* Ga₄InP₂As₃ in R3m, rhombohedral, ε_biax = +1.2% in the (0001) plane: r2SCANh volume 23.1 Å³/atom
* D022 Pd₃Ta in I4/mmm, tetragonal: revTPSS volume 15.0 Å³/atom; vs expt.: volume 15.01 Å³/atom (diffraction)
* LaLu3O6 in R3: SevenNet-0 (machine-learned potential) volume 14.5 Å³/atom
* Rb₂CsAt₃ in P3̄m1, trigonal, ε_biax = +1% in the (0001) plane: PBEsol volume 54.8 Å³/atom
* famatinite-type In₀.₂₅Ga₀.₇₅N: r2SCAN+D3(BJ) volume 12.2 Å³/atom
* Mg₂Hg₂Se₃Te in P4̄m2, tetragonal, ε_biax = -1.6% in the (100) plane: LDA volume 27.4 Å³/atom
* NiPdMg₂ in P4/mmm, tetragonal: LDA volume 14.1 Å³/atom
* Ga3As2Sb in Pmn21: r2SCAN volume 24.7 Å³/atom
* RbMgBiBr6 in P312: r2SCAN0 volume 37.5 Å³/atom
* In₂GaLaO₆ in R3̄, rhombohedral: HSE06 volume 14.3 Å³/atom
* CdZn2S2Se in I-4m2: Stillinger-Weber (force field) volume 22.6 Å³/atom
* Zr₂CaSrN₄ in P4mm, tetragonal: r2SCAN0 volume 16.4 Å³/atom
* IrPtZr₂Si₂ in Pmn2₁, orthorhombic: r2SCAN volume 16.2 Å³/atom
* AgWZr in P4/nmm, tetragonal: SG4 volume 17.8 Å³/atom
* Cu₂LiSr in R3̄m, rhombohedral: MACE-MPA-0 (machine-learned potential) volume 22.0 Å³/atom
* NbBSe in R3̄m, rhombohedral, +0.75% strain applied along the [11̄00] axis: HSE06+D3(BJ) volume 14.1 Å³/atom